Computed values

At the DFT-r2SCAN level, AuAg5F4 (Cm) shows a rate of change of the band gap with pressure of -43.9 meV/GPa, a calculated band-gap deformation potential dE_g/d ln V of 3.18 eV, a calculated volume deformation potential of the minimum direct band gap of 3.13 eV and a K of 72.3 GPa.
According to r²SCAN+U, inverse spinel nickel gallate (Imma) has a rate of change of the band gap with pressure of 23.7 meV/GPa, a calculated band-gap deformation potential dE_g/d ln V of -5.03 eV, a calculated volume deformation potential of the minimum direct band gap of -5.03 eV, a normalized volume derivative of the magnetic moment, (V/M)(dM/dV) of 0.01 and a K of 212 GPa.
According to DFT-r2SCAN, Sn3Fe2ZnCu6S12 (I-4) has a rate of change of the band gap with pressure of 22.4 meV/GPa, a calculated band-gap deformation potential dE_g/d ln V of -1.70 eV, a normalized volume derivative of the magnetic moment, (V/M)(dM/dV) of 0.18 and a K of 76.0 GPa.
At the DFT-r2SCAN level, SrCrO4 (I41/a) shows a rate of change of the band gap with pressure of -2.0 meV/GPa, a calculated band-gap deformation potential dE_g/d ln V of 0.16 eV, a calculated volume deformation potential of the minimum direct band gap of 0.20 eV and a K of 77.3 GPa. When SrCrO4 (P21/c) is measured, the pressure slope of the gap is 17 meV/GPa (give or take 5, of the indirect edge, by optical absorption, on a single crystal).